Calculated properties

B2 Fe2 W1 (Cmmm, #65) by r²SCAN -> shear elastic modulus 164 GPa, Young's modulus E 411 GPa
O2 Pb1 Pd1 (Pccm, #49) by r²SCAN+rVV10 -> shear elastic modulus 24 GPa, Young's modulus E 67 GPa
half-Heusler TiNiPb by r²SCAN -> shear elastic modulus 62 GPa, Young's modulus E 159 GPa
C4 Hf2 Sc1 Ta1 (R3̄m, #166) by r²SCAN -> shear elastic modulus 182 GPa, Young's modulus E 435 GPa
Hf1 O6 Pb2 Ti1 (R3, #146) by r²SCAN -> shear elastic modulus 23 GPa, Young's modulus E 56 GPa
spinel V₃O₄ by r²SCAN -> shear elastic modulus 60 GPa, Young's modulus E 164 GPa
Ag3 Ba6 K1 Te14 (P6₃/mcm, #193) by r²SCAN+rVV10 -> shear elastic modulus 20 GPa, Young's modulus E 51 GPa
SiTe (Cmc21) by r²SCAN+D4 -> shear elastic modulus 17 GPa, Young's modulus E 43 GPa
Ti3CN (C2/m) by r²SCAN -> shear elastic modulus 132 GPa, Young's modulus E 323 GPa
C3 Mo2 Nb2 Si1 (P6₃/mmc, #194) by r²SCAN -> shear elastic modulus 144 GPa, Young's modulus E 365 GPa
cubic SrF₂ by r²SCAN+rVV10 -> shear elastic modulus 36 GPa, Young's modulus E 94 GPa; vs experiment: shear modulus = 34.95 GPa (fluorite, 298 K, Hill average of single-crystal constants, ultrasonic pulse), Young's modulus = 90 GPa
NiHfO3 (R-3) by r²SCAN+U -> shear elastic modulus 77 GPa, Young's modulus E 203 GPa
BaMgPt2O6 (Cmcm) by r²SCAN -> shear elastic modulus 41 GPa, Young's modulus E 108 GPa
Au2Be (I4/mmm) by LDA -> shear elastic modulus 39 GPa, Young's modulus E 110 GPa
SrThP2 (R-3m) by r²SCAN+rVV10 -> shear elastic modulus 47 GPa, Young's modulus E 116 GPa
Hf1 Mg1 Se2 (P6₃/mmc, #194) by r²SCAN+rVV10 -> shear elastic modulus 58 GPa, Young's modulus E 145 GPa